Simulation summary

- rock-salt LiCl: revPBE (remark: without LO-TO splitting) highest Γ-point phonon frequency 137 cm⁻¹ [experiment: LiCl (Fm-3m): highest zone-centre phonon 201 cm⁻¹ (film, far-infrared transmission)]
- Nb2AlC MAX phase in P63/mmc: r2SCANh (remark: without LO-TO splitting) highest Γ-point phonon frequency 644 cm⁻¹
- cubic perovskite ZrBaO₃: PBE+D3 (remark: without LO-TO splitting) highest Γ-point phonon frequency 492 cm⁻¹ [experiment: highest zone-centre phonon 516 cm⁻¹ (cubic perovskite, single crystal, infrared reflectivity with Kramers-Kronig analysis)]
- zircon-type VYO₄: rVV10 (remark: without LO-TO splitting) highest Γ-point phonon frequency 874 cm⁻¹ [experiment: highest zone-centre phonon 892 cm⁻¹ (Raman scattering)]
- scheelite-type BaWO4 in I41/a: r2SCAN, harmonic (remark: without LO-TO splitting) highest Γ-point phonon frequency 938 cm⁻¹ [experiment: highest zone-centre phonon 924 cm⁻¹ (scheelite, tetragonal, powder, Raman)]
- spinel Ga₂ZnO₄ in Fd3̄m, No. 227: revTPSS (remark: without LO-TO splitting) highest Γ-point phonon frequency 681 cm⁻¹ [experiment: highest zone-centre phonon 714 cm⁻¹ (Raman)]
- zinc-blende HgSe in F-43m: r2SCAN+D4 (remark: without LO-TO splitting) highest Γ-point phonon frequency 119 cm⁻¹ [experiment: highest zone-centre phonon 132 cm⁻¹ (far-infrared reflectivity)]
- Al2W3O12 in Pbcn: vdW-DF2 (remark: without LO-TO splitting) highest Γ-point phonon frequency 997 cm⁻¹
- trigonal ZrLi₂F₆: r2SCANh (remark: without LO-TO splitting) highest Γ-point phonon frequency 585 cm⁻¹
- scheelite-type MoSrO₄ in I4₁/a, No. 88: optB88-vdW (remark: without LO-TO splitting) highest Γ-point phonon frequency 869 cm⁻¹ [experiment: highest zone-centre phonon 887 cm⁻¹ (powder, Raman)]
- sulvanite VCu₃S₄ in P4̄3m, No. 215: PBE+D3 (remark: without LO-TO splitting) highest Γ-point phonon frequency 440 cm⁻¹
- PbF₂ in Fm3̄m, No. 225: revPBE (remark: without LO-TO splitting) highest Γ-point phonon frequency 227 cm⁻¹ [experiment: highest zone-centre phonon 257 cm⁻¹ (300 K, Raman scattering)]
- rock-salt AgBr: HSE06+D3 (remark: without LO-TO splitting) highest Γ-point phonon frequency 90 cm⁻¹ [experiment: highest zone-centre phonon 85 cm⁻¹ (25 K, far-infrared reflection)]
- HgCr2S4 in Fd-3m: r2SCAN+D4 (remark: without LO-TO splitting) highest Γ-point phonon frequency 389 cm⁻¹
- Nb₂CAs MAX phase in P6₃/mmc, No. 194: AM05 (remark: without LO-TO splitting) highest Γ-point phonon frequency 633 cm⁻¹
- α-KHF₂: r2SCAN+D3 (remark: without LO-TO splitting) highest Γ-point phonon frequency 1378 cm⁻¹ [experiment: highest zone-centre phonon 1450 cm⁻¹ (infrared absorption between 90 and 293 K)]